Benchmark for CaGeO3 wollastonite

Density
- calculated, r2SCANh: 3.71 g/cm³
- calculated, r2SCAN+rVV10: 3.73 g/cm³
- calculated, HSE06: 3.66 g/cm³
- calculated, r2SCAN: 3.69 g/cm³
- lab: 3.75 g/cm³ (wollastonite type)

Longitudinal speed of sound
- calculated, r2SCAN: 6.22 km/s
- lab: 6.01 km/s (wollastonite)

Formation energy
- calculated, HSE06: -2.397 eV/atom
- calculated, MACE-MPA-0 (machine-learned potential): -2.494 eV/atom
- calculated, r2SCAN+D3(BJ)-ATM: -2.555 eV/atom
- calculated, PBEsol: -2.383 eV/atom
- calculated, r2SCANh: -2.535 eV/atom
- calculated, SevenNet-0 (machine-learned potential): -2.376 eV/atom
- calculated, r2SCAN: -2.524 eV/atom
- calculated, r2SCAN+rVV10: -2.566 eV/atom
- lab: -1285.3 kJ/mol, or -2.6642 eV/atom (formation enthalpy, triclinic, 298 K)
- lab: -1280 kJ/mol, or -2.66 eV/atom (formation enthalpy, 298 K, thermochemical tables)